Computed values

We ran r2SCAN meta-GGA on Pd$_{3}$Cu$_{21}$Ag$_{2}$Au$_{10}$ (C2/m, No. 12) and found that its magnetization M is 0.00 μB per atom.
When CaSc4Al6O16 (C2/m) is calculated with HSE06 hybrid DFT, the calculated band gap is 6.01 eV.
When a (10$\bar{1}$7)-oriented Ca$_{2}$PbZrO$_{6}$ surface (R3, No. 146) is calculated with r2SCAN meta-GGA, the surface energy σ is 1.06 J/m².
We ran r2SCAN meta-GGA on Ba$_{3}$In$_{8}$Al$_{6}$Si$_{6}$O$_{35}$F$_{2}$ (C2, No. 5) and found that its magnetization M is 0.00 μB per atom.
When WMoO$_{6}$ (P$\bar{6}$, No. 174) is calculated with r2SCAN+rVV10, the E$_{form}$ is -2.12 eV/atom.
When Cs$_{2}$Pd$_{3}$Te$_{4}$ (Fmmm, No. 69) is calculated with DD-r2SCANH with spin-orbit coupling, the bandgap difference (lowest direct − fundamental, DD-r2SCANH) is 0.19 eV.
We ran an estimate of Ce³⁺'s light (r2SCAN+U ΔSCF and a learned potential's force constants) on LuCuO$_{2}$ (R$\bar{3}$m, No. 166) and found that its estimated ΔE$_{Stokes}$(Ce³⁺) is 0.36 eV and its estimated spectral width of each of the two luminescence bands of trivalent cerium at room temperature is 248 meV.
We ran r2SCAN+rVV10 on BiHf$_{3}$Si$_{3}$BO$_{16}$ (P$\bar{4}$m2, No. 115) and found that its magnetization M is 0.00 μB per atom.
We ran r2SCAN meta-GGA on Co$_{6}$Zn$_{2}$CN (P4/mmm, No. 123) (remark: the magnetic order is undecided) and found that its largest local moment is 1.17 Bohr magnetons, its J$_{s}$ is 0.73 T, its Fermi-level spin polarization magnitude is 52 % and its ferromagnetic stabilization energy relative to the lowest competing magnetic order is 0.0 meV per magnetic atom.
We ran r2SCAN meta-GGA on TiMo$_{5}$HTe$_{8}$ (P3$_{1}$, No. 144) and found that its V/N is 24.7 Å3/atom.
When Y2Zr5N8 (C2/m) is calculated with r2SCAN meta-GGA, the magnetization M is 0.00 μB per atom.
When a (01$\bar{1}$1)-oriented KAgSc$_{2}$O$_{4}$ surface (P$\bar{3}$m1, No. 164) is calculated with r2SCAN+rVV10, the surface energy σ is 1.00 J/m².
When CuCo$_{2}$O$_{4}$H (R$\bar{3}$m, No. 166) is calculated with r2SCAN+U, the volumetric mass density is 5.87 g/cc and the energy relative to competing phases is 20 meV/atom.
We ran HSE06 hybrid DFT on Na2ZnSe2 (Ibam) and found that its E$_{form}$ is -1.06 eV/atom.
When a (011)-oriented CsNbTeO$_{6}$ surface (Imma, No. 74) is calculated with r2SCAN meta-GGA, the surface energy σ is 1.11 J/m².
We ran r2SCAN meta-GGA on Cs$_{2}$Ba$_{4}$CuZn$_{4}$Ge$_{4}$Si$_{25}$ (P1, No. 1) and found that its volumetric mass density is 4.09 g/cc, its energy relative to competing phases is 26 meV/atom, its cohesive energy is 3.99 eV/atom and its electronic DOS g(E$_{F}$) is 0.18 per eV per atom.
We ran r2SCAN meta-GGA on a (42$\bar{3}$)-oriented Cs$_{4}$Li$_{4}$Cu$_{2}$Ga$_{2}$Se$_{5}$S$_{3}$ surface (C2, No. 5) (remark: may be polar) and found that its surface energy σ is 0.33 J/m².
We ran r2SCAN meta-GGA on a (010)-oriented ZrMnFe surface (Imma, No. 74) and found that its surface energy σ is 2.08 J/m².
We ran HSE06+D3 on orthorhombic Cl1 F2 Sc1 (Cmcm) and found that its energy relative to competing phases is 38 meV/atom.
When thorium orthogermanate (I4$_{1}$/amd, No. 141) is calculated with DD-RSH-CAM with spin-orbit coupling, the calculated excess of the smallest direct bandgap over the fundamental bandgap at the DD-RSH-CAM level is 0.03 eV.
When Mg$_{4}$MnTe$_{5}$ (I$\bar{4}$, No. 82) is calculated with r2SCAN+rVV10, the volumetric mass density is 3.98 g/cc, the energy relative to competing phases is 11 meV/atom and the cohesive energy is 3.24 eV/atom.
When KErTe$_{2}$ (R$\bar{3}$m, No. 166) is calculated with HSE06 hybrid DFT (remark: 4f levels left out), the calculated smallest direct band-gap energy E$_{g}$,dir is 3.08 eV and the calculated band gap with SOC is 1.64 eV.
When Ti$_{5}$Mo$_{2}$N$_{7}$ (P$\bar{3}$m1, No. 164) is calculated with r2SCAN meta-GGA, the magnetization M is 0.00 μB per atom.
We ran HSE06 hybrid DFT on aluminium nitride (P4/nmm, No. 129) and found that its calculated smallest direct band-gap energy E$_{g}$,dir is 5.22 eV. In the lab, AlN (F-43m) shows a smallest direct gap of 5.93 eV (film, spectroscopic ellipsometry).
We ran r2SCAN meta-GGA on SrLa$_{3}$Ta$_{2}$V$_{2}$O$_{12}$ (P1, No. 1) and found that its calculated band gap is 0.45 eV.
When Li$_{3}$Mg$_{5}$Ti$_{14}$Si$_{2}$O$_{32}$ (P1, No. 1) is calculated with r2SCAN+U, the modulus of rigidity (G) is 72 GPa and the Young's modulus E is 184 GPa.
When W4Si8N16F (P63/mmc) is calculated with r2SCAN meta-GGA, the E$_{form}$ is -1.12 eV/atom.
When Ba$_{2}$Zr$_{2}$O$_{5}$ (P4/mmm, No. 123) is calculated with r2SCAN meta-GGA, the V/N is 16.3 Å3/atom.
We ran HSE06 hybrid DFT on LiMnScWO$_{6}$ (R3, No. 146) and found that its magnetization M is 0.00 μB per atom.
We ran HSE06 hybrid DFT on Ac$_{3}$GaN$_{4}$ (Pnma, No. 62) and found that its calculated smallest direct band-gap energy E$_{g}$,dir is 2.60 eV.
We ran HSE06 hybrid DFT on BiNb$_{2}$SbO$_{8}$ (P2$_{1}$, No. 4) and found that its calculated smallest direct band-gap energy E$_{g}$,dir is 4.05 eV and its calculated band gap with SOC is 3.72 eV.
When MnIn$_{15}$Te$_{7}$Se$_{16}$I (Cm, No. 8) is calculated with r2SCAN+rVV10, the V/N is 33.9 Å3/atom.